IrAlF₆ (101̄0) in R3̄, 4.3 Å thin film by PBEsol → E_vac − E_CBM 6.45 eV
KTl (101̄0) in P6₃/mmc, 13.9 Å thin film by r²SCAN+SOC (remark: doubtful: it includes the strain energy of another functional's geometry) → γ_surf 0.36 J m-2
Hf₃RhCu₂Al₃ in P31m, Fe_Rh, substituted fraction x = 1/6 by mBEEF → mean density of states in a window of roughly ±0.4 eV centred on EF 0.657 states/eV per atom
CaPb2SnTe4 in P2/m by MACE-MPA-0 (machine-learned potential) → bulk modulus 37 GPa
YbNi2B2C in I4/mmm, (100) surface, 5.2 Å film by PBEsol → mean density of states in a window of roughly ±0.2 eV centred on EF 0.988 states/eV per atom
Hf₂ZrSiC₄ (112̄0) in P3m1, 3.5 Å thin film by HSE12s → E_vac − E_CBM 2.43 eV
HfZr₄Zn (1 1 0) in P4/mmm, 6.6 Å thin film by BEEF-vdW → WF 4.10 eV
Ba2MgH6 in Fm-3m, Sb substituting for Mg, 1 in 8 by PBEsol → energy of substitution 4.51 eV
KLiS (112̄0) in P6₃/mmc, 6.2 Å thin film by BEEF-vdW → IP 4.41 eV
IrZnIn₂ in P6₃/mmc, neutral Neᵢ, 32-atom supercell, elemental reference states by SevenNet-l3i5 (machine-learned potential) → formation energy 1.31 eV
FeCo3Ge in Cmcm, (010) surface, 14.1 Å film by HSE06 → calculated bandgap 0.00 eV
ordered Zr₀.₆₂₅Ti₀.₃₇₅N in Cmm2, neutral V_Ti (site 1 of 2), 32-atom supercell, elemental reference states by PET-OMAD-S (machine-learned potential) → formation energy 3.63 eV
tungstenite (tungsten disulfide) in P6₃/mmc by rVV10 → lattice parameter a 3.214 angstrom, length of lattice vector c 12.48 angstrom [experimental value: a = 3.18 Å (tungstenite)]
SrCaZnP2 in Cmc21 by r2SCAN → volume per atom 23.4 Å³/atom
orthorhombic lanthanum manganite by r2SCAN → lattice parameter a 5.512 angstrom, b-axis lattice constant 7.888 angstrom, length of lattice vector c 5.527 angstrom [experimental value: a = 5.538, b = 5.748, c = 7.695 Å (orthorhombic perovskite, O' phase, 300 K, Pbnm setting, diffraction characterization, on the paper's own axes)]
RbK₂I₃ in Immm by PBEsol → E_f -1.63 eV/atom
palmierite-type strontium orthovanadate by r2SCAN → lattice parameter a 5.618 angstrom, length of lattice vector c 20.16 angstrom [experimental value: a = 5.619, c = 20.105 Å (powder, 295 K, combined X-ray and neutron Rietveld refinement)]
La₆PtSe₃S₂ in P1̄, neutral Cᵢ, calculated in a cell of 36 atoms by vdW-DF-cx → mean density of states in a window of roughly ±0.4 eV centred on EF 0.560 states/eV per atom
Zr₃Ir₂PdAl₃, film, in (101̄0) orientation,, ≈12-Å-thick layer with the outermost Zr substituted by Ta, indices in the ordered crystal's lattice basis by optPBE-vdW → WF 4.74 eV
chalcopyrite CdGeAs2 in I-42d, Te substituting for As, 1 in 16 by HSE06 → calculated maximum bandgap in the neighbourhood of the Fermi energy 0.301 eV, calculated energy gap between occupied and unoccupied states 0.000 eV [experimental value: undoped CdGeAs2 (I-42d): band gap = 0.52 eV (298 K)]
Hf₅Si₃ in P6₃/mcm, K_Hf (15-fold site), substituted fraction x = 1/20 by MACE-MPA-0 (machine-learned potential) → energy of substitution 4.38 eV
MnCu₂Ga (1 1 0) in Fm3̄m, 6.2 Å thin film by BEEF-vdW (remark: doubtful) → spin polarization near the Fermi level -27.57 %
MAX-phase Ta₂GaC, Pd_Ta, substituted fraction x = 1/16 by r²SCAN+SOC → mean density of states in a window of roughly ±0.4 eV centred on EF 0.354 states/eV per atom
ordered AlP₀.₅Sb₀.₅ (112̄0) in R3m, 10.3 Å thin film by HSE06 → IP 5.38 eV
Ti₄Pt₃NiGe₄ in Amm2, P_Ge (next to 4 Pt), substituted fraction x = 1/8 by SOGGA11 (remark: doubtful: it includes the strain energy of another functional's geometry) → energy of substitution 0.60 eV
LiBa₄Ru₃O₁₂ in Im3̄m by r2SCAN (remark: not the ground state) → mean density of states in a window of roughly ±0.4 eV centred on EF 0.473 states/eV per atom, spin polarization near the Fermi level 59.48 %, maximum site-projected spin moment 0.536 μ_B
β-PtO2 in Pnnm, (110) surface, 15.9 Å film by r2SCAN → mean nearest-neighbour distance 1.998 angstrom, extent of the slab's atomic coordinates along the surface normal 15.32 angstrom, smallest interatomic separation 1.985 angstrom
Ba4Rh2AuZn in P-6m2 by r2SCAN → mean density of states in a window of roughly ±0.2 eV centred on EF 0.785 states/eV per atom
Sc3PdGa2 in P4/mmm, (101) surface, 6.3 Å film by r2SCAN → mean density of states in a window of roughly ±0.2 eV centred on EF 0.819 states/eV per atom
AsP₃ in R3, neutral Pᵢ, P-rich case, periodic cell with 36 atoms by HSE06 (remark: doubtful: it includes the strain energy of another functional's geometry) → formation energy 2.40 eV
Sc₃AsTe (0 1 0) in P2₁/m, 5.9 Å thin film by HSE06 (remark: doubtful: it includes the strain energy of another functional's geometry) → γ_surf 1.20 J m-2
SrTa2O6 in Pnma, Hf substituting for Sr, 1 in 4 by B3PW91 → calculated energy gap between occupied and unoccupied states 0.000 eV